Computed values

| Formula | Space group | System | Method | Remark | Result | experiment |
|---|---|---|---|---|---|---|
| molybdenum mononitride (MoN) | P6_3/mmc | (11-20) slab, 7.2 Å thick film | AM05 | - | calculated VBM–CBM gap 0.00 eV | bulk MoN (P63mc): band gap 0 eV (a metal, no gap) |
| Pd2Ni3 (001) surface | Immm | 6.6 Å thick film | DFT (PBEsol) | - | WF 4.71 eV | - |
| CuAg2TaS2Te2 | Cmm2 | - | DFT (PBE) | doubtful | average electron effective mass 1.18 m_0 | - |
| ordered Si2.5Ge1.5C (100) surface | I-4m2 | 3.6 Å thick film | DFT (PBE) | - | VBM depth below vacuum 4.44 eV | - |
| BiSb3Te6 | Pm | sheet, 2 layers | PBE+D3(BJ) | - | EA 4.32 eV | - |
| Cr3Fe2 (100) surface | C2/m | 11.4 Å thick film | DFT-LDA | - | surface formation energy 3.58 J/m^2 | - |
| ordered Ga1.5Al0.5O3 | Cm | neutral Ga-on-Al antisite (Ga_Al), 40 atoms/cell | HSE06@PBE | - | calculated max. energy gap near E_F 4.438 eV; calculated HOMO-LUMO energy gap ΔE_HL 4.438 eV | Ga1.5Al0.5O3 (alloy, monoclinic beta, C2/m): band gap 5.15 eV (film, XPS energy loss onset) |
| copper thiogallate (CuGaS2) | P4/mmm | neutral Cu-on-S antisite (Cu_S) (next to 2 Cu and 4 Ga), 32 atoms/cell | DFT (PBEsol) | - | DOS within ~0.4 eV of E_F 0.371 states/eV per atom | - |
| SrAg2Hg | Cmcm | - | RPBE | doubtful: it includes the strain energy of another functional's geometry | formation energy from the elements -0.36 eV atom⁻¹ | - |
| ordered In0.25Ga0.75As | Amm2 | - | r2SCAN meta-GGA | - | unit-cell parameter a 4.082 Å; lattice parameter b 8.176 Å; unit cell dimension c 11.58 Å; calculated density 5.359 g cm⁻³; mean NN distance 2.476 Å; average bond length from Ga to its 4 closest atoms 2.477 Å | - |
| Mg2HfSiAs4 | I-4 | - | HSE06@PBE | - | calculated VBM–CBM gap 1.72 eV | - |
| MoSi (001) surface | P2_13 | 7.3 Å thick film | DFT (PBE) | - | surface formation energy 2.18 J/m^2 | - |